Computed values

| Crystal | Symmetry | System | Theory | Remark | Result | expt. |
|---|---|---|---|---|---|---|
| C$_{12}$H$_{10}$CuN$_{12}$ | P$\bar{1}$, #2 | (001) biaxial strain, ε = +1.5% | rVV10 | - | largest spin moment on one atom 0.616 μB; energy relative to the unstrained cell 0.334 meV/atom; mean in-plane stress, positive in tension 0.316 GPa | - |
| Mg2CoPN4 | I-42m | - | vdW-DF-C09 | - | largest spin moment on one atom 2.349 μB | - |
| Pb4MnSe2Te3 | I4mm | +1.2% biaxial strain in the (001) plane | DFT-HSE06 | not the ground state | largest spin moment on one atom 4.665 μB; energy relative to the unstrained cell 3.134 meV/atom; mean in-plane stress, positive in tension 1.298 GPa | - |
| Mn3B7O13Br | F-43c | spins 120° order | PBEsol+U | - | largest spin moment on one atom 4.163 μB; energy relative to the parallel start -0.649 meV per Mn atom | - |
| TiNb3Co7Al | R3m | - | DFT-PBEsol | doubtful | largest spin moment on one atom 0.542 μB | - |
| T-phase bismuth ferrite | - | - | rSCAN | - | largest spin moment on one atom 3.902 μB | BiFeO3 (R3c): ordered moment = 3.8 μB (for Fe, approximate) |
| FeI3 | R-3 | - | PBEsol+SOC | - | largest spin moment on one atom 3.454 μB; largest orbital moment on one atom, in size 0.149 μB | - |
| F5 Fe1 Rb2 | P4/mmm, #123 | - | B1WC | - | largest spin moment on one atom 4.242 μB | F5 Fe1 Rb2 (Pnma): ordered moment = 3.4 μB (for Fe, extrapolated to low temperature, non-collinear, neutron diffraction) |
| Ni2BiSbO8 | Imm2 | - | DFT-HSE06 | - | largest spin moment on one atom 1.059 μB | - |
| Ir1 Nb2 O8 Ru1 | Imm2, #44 | (001) biaxial strain, ε = +1% | DFT-HSE06 | - | largest spin moment on one atom 0.811 μB | - |
| Ca1 Fe1 O6 Sb2 | R3, #146 | at the lattice parameters of CaFeBi$_{2}$O$_{6}$ | DFT (LDA) | - | largest spin moment on one atom 3.552 μB | - |
| W2Fe3Si | P63/mmc | spins up-up-down | DFT-r2SCAN | - | largest spin moment on one atom 2.397 μB | - |
| Cs1 Te5 Ti1 U1 | Pmma, #51 | (001) biaxial strain, ε = +2.4% | HSEsol | - | largest spin moment on one atom 2.176 μB | - |
| Cr1 Li2 O4 Rb1 | I$\bar{4}$2m, #121 | ferromagnetic (110) planes stacked antiferromagnetically | DFT-r2SCAN | - | largest spin moment on one atom 0.968 μB; energy relative to the ferromagnetic start -1.55 meV per Cr atom | - |
| Ca4 O6 Ru1 | R$\bar{3}$c, #167 | uniaxial strain ε = -1.6% along [0001] | DFT-HSE06 | - | largest spin moment on one atom 1.560 μB | - |
| KCdCrBr6 | P312 | - | DFT-r2SCAN | - | largest spin moment on one atom 3.036 μB | - |
| α-nickel molybdate | - | (100) biaxial strain, ε = +1.6% | r²SCAN+rVV10 | - | largest spin moment on one atom 1.662 μB; energy relative to the unstrained cell 4.273 meV/atom; mean in-plane stress, positive in tension 3.539 GPa | unstrained NiMoO4 (C2/m): ordered moment = 1.62 μB (for Ni, 1.5 K, neutron powder diffraction) |
| Br1 La1 Ni1 O6 | P312, #149 | up-up-down spin configuration | DFT-PBEsol | - | largest spin moment on one atom 1.569 μB; energy relative to the parallel start -27.76 meV per Ni atom | - |
| H6VO3F3 | R3m | at 1.5 GPa | DFT-r2SCAN | - | largest spin moment on one atom 1.545 μB | - |
| Ba1 Ni1 O2 | P3$_{1}$21, #152 | up-up-down spin configuration | mBEEF | - | largest spin moment on one atom 1.532 μB | - |
| Mn1 S4 Sn1 | P2/m, #10 | ferromagnetic (001) planes stacked antiferromagnetically | DFT-HSE06 | - | largest spin moment on one atom 3.570 μB | - |
| C2 Cr3 N4 Nb3 | P3m1, #156 | - | HSE12s | - | largest spin moment on one atom 2.723 μB | - |
| Fe1 I4 Li1 | P2/m, #10 | in the ferromagnetic phase | r²SCAN+rVV10 | - | largest spin moment on one atom 3.791 μB | - |
| Mn2InTaO6 | R3 | - | DFT (LDA) | - | largest spin moment on one atom 4.293 μB | - |
| Pt1 U1 | Cmcm, #63 | - | PBEsol+SOC | doubtful: a label or description may not fit the structure that was computed | largest spin moment on one atom 0.454 μB | - |
| CuGe2O5 | P-1 | - | PBEsol+SOC | - | largest spin moment on one atom 0.614 μB; largest orbital moment on one atom, in size 0.110 μB | - |
| CrTi5ZrN7 | R3m | - | DFT-HSE06 | - | largest spin moment on one atom 2.411 μB | - |
| F6 Fe1 Ge2 | P$\bar{1}$, #2 | - | r²SCAN+rVV10 | - | largest spin moment on one atom 3.716 μB | - |
| Ba1 Gd2 Te3 | C2/m, #12 | - | HISS | - | largest spin moment on one atom 7.239 μB | - |
| Hf1 S3 Te1 V1 | P3m1, #156 | (0001) biaxial strain, ε = +3% | DFT-HSE06 | doubtful: the k-mesh, or the interpolation on it, may be too coarse | largest spin moment on one atom 1.765 μB | - |
| VSb3Te8 | R-3m | - | sX-LDA | - | largest spin moment on one atom 2.593 μB | - |
| strontium nickel niobate | P$\bar{3}$m1, #164 | - | DFT-r2SCAN | - | largest spin moment on one atom 1.671 μB | - |